Computed values

We ran r²SCAN on Na4OI2 in I4/mmm (remark: without LO-TO splitting) and found that its highest zone-center phonon frequency is 381 cm⁻¹.

When Na2ZnCl4 in I-42m is calculated with r²SCAN (remark: without LO-TO splitting), the highest zone-center phonon frequency is 286 cm⁻¹.

We ran r²SCAN on NaAs in P2_12_12_1 (remark: without LO-TO splitting) and found that its highest zone-center phonon frequency is 228 cm⁻¹.

We ran r²SCAN on SrBe2N2 in I4/mcm (remark: without LO-TO splitting) and found that its highest zone-center phonon frequency is 1045 cm⁻¹.

When NaTeO3 in Ima2 is calculated with r²SCAN (remark: without LO-TO splitting), the highest zone-center phonon frequency is 802 cm⁻¹.

When TlPbBr3 in Cmcm is calculated with r²SCAN+rVV10 (remark: without LO-TO splitting), the highest zone-center phonon frequency is 147 cm⁻¹.

When tetragonal scheelite BiVO4 in I4_1/a is calculated with r²SCAN (remark: without LO-TO splitting), the highest zone-center phonon frequency is 825 cm⁻¹. Measurements on BiVO4 (C2/c) find a highest zone-centre phonon of 831 cm⁻¹ (295 K, Raman scattering).

When V4MoO13 in P1 is calculated with r²SCAN (remark: without LO-TO splitting), the highest zone-center phonon frequency is 1040 cm⁻¹.

We ran r²SCAN on KCaIrH6 in F-43m (remark: without LO-TO splitting) and found that its highest zone-center phonon frequency is 2052 cm⁻¹.

We ran r²SCAN on AgBiO2 in P2_1/m (remark: without LO-TO splitting) and found that its highest zone-center phonon frequency is 572 cm⁻¹.

When Mg2TiO4 in R3m is calculated with r²SCAN (remark: without LO-TO splitting), the highest zone-center phonon frequency is 765 cm⁻¹. Measurements on Mg2TiO4 (alloy, Fd-3m) find a highest zone-centre phonon of 728 cm⁻¹ (Raman spectroscopy).

We ran r²SCAN on RbAgTa2O6 in R3m (remark: without LO-TO splitting) and found that its highest zone-center phonon frequency is 921 cm⁻¹.

We ran r²SCAN+rVV10 on GeS in P213 (remark: without LO-TO splitting) and found that its highest zone-center phonon frequency is 288 cm⁻¹.

When CsLuGaF7 in P4mm is calculated with r²SCAN (remark: without LO-TO splitting), the highest zone-center phonon frequency is 659 cm⁻¹.

We ran r²SCAN+rVV10 on RbCu2RhBr6 in P-31m (remark: without LO-TO splitting) and found that its highest zone-center phonon frequency is 233 cm⁻¹.

When BiP3O9 in P21/c is calculated with r²SCAN (remark: without LO-TO splitting), the highest zone-center phonon frequency is 1317 cm⁻¹.

We ran GGA-PBE on CoAlV2O8 in Cm (remark: without LO-TO splitting) and found that its highest zone-center phonon frequency is 940 cm⁻¹.

When Zn2(TeO3)Cl2 in P2_1/c is calculated with r²SCAN+D4 (remark: without LO-TO splitting), the highest zone-center phonon frequency is 796 cm⁻¹.

When ZnAl2Se4 in I-4 is calculated with r²SCAN (remark: without LO-TO splitting), the highest zone-center phonon frequency is 378 cm⁻¹.

We ran r²SCAN on TaWO5(ClO2) in P-1 (remark: without LO-TO splitting) and found that its highest zone-center phonon frequency is 990 cm⁻¹.

We ran r²SCAN on K2LiVO4 in I-4 (remark: without LO-TO splitting) and found that its highest zone-center phonon frequency is 847 cm⁻¹.

When BaCaNCl in R3m is calculated with r²SCAN+rVV10 (remark: without LO-TO splitting), the highest zone-center phonon frequency is 418 cm⁻¹.

When Nb2O5 in C2 is calculated with r²SCAN (remark: without LO-TO splitting), the highest zone-center phonon frequency is 1024 cm⁻¹. Experimentally, Nb2O5 (H, P2/m) has a highest zone-centre phonon of 995 cm⁻¹ (298 K).

When rock-salt CuCl is calculated with r²SCAN (remark: without LO-TO splitting), the highest zone-center phonon frequency is 40 cm⁻¹. When CuCl (F-43m) is measured, the highest zone-centre phonon is 166 cm⁻¹ (4.2 K, inelastic neutron scattering).

We ran r²SCAN on Cu3TaTe2Se2 in Cmm2 (remark: without LO-TO splitting) and found that its highest zone-center phonon frequency is 275 cm⁻¹.

When Bi2O2S in Pnnm is calculated with r²SCAN (remark: without LO-TO splitting), the highest zone-center phonon frequency is 546 cm⁻¹.

We ran r²SCAN on MgCdZnP2 in P3m1 (remark: without LO-TO splitting) and found that its highest zone-center phonon frequency is 309 cm⁻¹.

We ran r²SCAN on α-CaAlF5 in C2/c (remark: without LO-TO splitting) and found that its highest zone-center phonon frequency is 699 cm⁻¹.

When NaBeSb in P6_3/mmc is calculated with r²SCAN+rVV10 (remark: without LO-TO splitting), the highest zone-center phonon frequency is 534 cm⁻¹.

We ran HSE on wurtzite BP in P63mc (remark: without LO-TO splitting) and found that its highest zone-center phonon frequency is 839 cm⁻¹. When BP (zinc blende, F-43m) is measured, the highest zone-centre phonon is 794 cm⁻¹ (300 K, Raman scattering).

We ran HSE on H2O2 in P41212 (remark: without LO-TO splitting) and found that its highest zone-center phonon frequency is 3477 cm⁻¹.

We ran r²SCAN on MgAl2S4 in Pnma (remark: without LO-TO splitting) and found that its highest zone-center phonon frequency is 507 cm⁻¹.